Q: What does r²SCAN give for MnCo₃ (I4/mmm, no. 139)?
A: The compression modulus is 185 GPa.

Q: What does Boltzmann equation in PET-MAD, on a structure that the potential relaxed and DFT didn't give for SrHfAs₂ (R-3m, no. 166) (temperature: 300, grain: 50)?
A: The average lattice thermal conductivity at room temperature from the Boltzmann transport equation with a machine-learned potential is 4.79 W m⁻¹ K⁻¹, the κ_ph at room temperature along the most thermally conductive direction, from the BTE using a machine learning potential (MLP) is 5.01 W m⁻¹ K⁻¹, the lowest principal lattice thermal conductivity (LTC) at room temperature from a phonon BTE calculation with a machine learning potential (MLP) is 4.35 W m⁻¹ K⁻¹, the highest-to-lowest directional ratio of lattice thermal conductivity κ_l at room temperature obtained by solving the BTE with a machine learning potential (MLP) is 1.15, the direction-averaged LTC in the isotopically pure limit at room temperature (MLP-based phonon BTE) is 4.81 W m⁻¹ K⁻¹ and the average fractional linewidth Γ/ω at room temperature from the phonon BTE with an ML potential is 0.93 %.

Task: estimate the perturbation theory (r2SCAN+U) result for Tl₂Ni₂O₇ (Imma, no. 74).
Answer: high-frequency dielectric constant used as input to AMSET 12.7

Q: What does r²SCAN give for SiO2 (Fdd2)?
A: The atomic volume is 13.1 Å³ per atom.
In experiments on SiO2 (P3121), the volume is 12.58 Å³/atom (diffraction).

Task: estimate the r²SCAN result for Ge₅S₁₈ (P2, no. 3).
Answer: high-frequency relative permittivity 4.56

Task: estimate the r2SCAN+rVV10 result for SbAsTe2S (P3m1).
Answer: mass density 5.76 g cm⁻³, decomposition energy (negative if stable) 31 meV atom⁻¹ and cohesive energy per atom 2.89 eV atom⁻¹

Q: What does r²SCAN give for the (11-21) surface of Sc2Tc3Ru (P63/mmc)?
A: The E_surf is 2.50 J/m².

Task: estimate the r2SCAN+rVV10 with the gap of HSE06, with independent particles result for Sn₇Te₂Cl₁₀ (P1, no. 1).
Answer: Im(ñ) of the film at 193 nm 1.73 and thin-film refractive index (n) at λ = 193 nm 1.63

Task: estimate the r2SCAN+rVV10 result for the (10-12) surface of Al2Mo3N6 (P63/mcm).
Answer: E_surf 3.08 J/m²

Task: estimate the r2SCAN+rVV10 result for SnBNSe (P2₁, no. 4).
Answer: shear modulus μ 26 GPa and elastic modulus 67 GPa

Q: What does HSE give for CaTa₂O₄ (Pnnm, no. 58)?
A: The calculated E_g (direct) is 2.03 eV, the calculated fundamental gap including spin–orbit effects is 1.91 eV, the mass density is 8.89 g cm⁻³ and the decomposition energy (negative if stable) is 84 meV atom⁻¹.

Task: estimate the HSE result for Li3La2BiTe2O12 (I4122).
Answer: calculated VBM–CBM gap 4.67 eV

Task: estimate the r²SCAN result for Li₂PdPt (P-6m2, no. 187).
Answer: shear modulus μ 45 GPa and elastic modulus 119 GPa

Q: What does HSE give for Mg₅Ga₆O₁₄ (C2/m, no. 12)?
A: The calculated VBM–CBM gap is 4.74 eV.

Task: estimate the r2SCAN+U result for KNaMo₂O₄ (P6₃/mmc, no. 194).
Answer: calculated VBM–CBM gap 3.10 eV

Task: estimate the r²SCAN result for ScWC₂ (R-3m, no. 166).
Answer: r2SCAN resistivity of a square wire of width 8 nm at room temperature 81.7 μΩ-cm